First-principles data

Experiment gives WB2 (P6/mmm) a volume of 8.03 Å³/atom (diffraction). Calculations on AlB2-type tungsten diboride with GGA-PBEsol yield a volume of 8.7 Å³ per atom.
With SevenNet-l3i5 (machine-learned potential), we obtain for Cu3In2AlO6 (P-3m1) a volume of 12.8 Å³ per atom.
With GGA-PBEsol, we obtain for Sr2RuNbO6 (P4/mmm) a density of states within about 0.2 eV of the Fermi level of 0.284 states/eV per atom, a spin polarisation near the Fermi level of -1.85 % and a largest spin moment on one atom of 0.509 μB.
With LDA, we obtain for a 2D form of vanadium(III) oxide bromide (VOBr) (isotropic in-plane strain of +1.5%) a density of states within about 0.2 eV of the Fermi level of 0.824 states/eV per atom, a spin polarisation near the Fermi level of 91.42 %, a largest spin moment on one atom of 1.839 μB and a mean in-plane stress, positive in tension of 2.451 N/m.
With LDA, we obtain for AlScN$_{2}$ (R$\bar{3}$m) (remark: doubtful: it includes the strain energy of another functional's geometry) a formation energy of -2.16 eV per atom.
Calculations on Nb$_{4}$S$_{5}$Se$_{3}$ (P3m1) with GFN1-xTB (tight binding) yield a volume of 16.5 Å³ per atom.
Calculations on melilite-type CoBa$_{2}$Si$_{2}$O$_{7}$ (spin-polarized, FM) with r²SCAN yield a largest spin moment on one atom of 2.659 μB.
With SevenNet-l3i5 (machine-learned potential), we obtain for cubic antiperovskite MgCNi$_{3}$ a volume of 11.1 Å³ per atom.
Calculations on Al$_{3}$Ir (Pm$\bar{3}$m) with r²SCAN+rVV10 (remark: doubtful) yield an energy relative to the Pmm2 structure of -47.06 meV/atom.
Calculations on vacancy-ordered double perovskite rubidium hexachlorozirconate (Fm$\bar{3}$m) with r²SCAN0 yield a theoretical smallest direct gap of 5.968 eV.
With GGA-PBEsol, we obtain for Mn2CoCuSb2 (P-4m2) a volume of 16.8 Å³ per atom.
With GGA-PBEsol, we obtain for B6N5P (Cm) a formation energy of -0.85 eV per atom.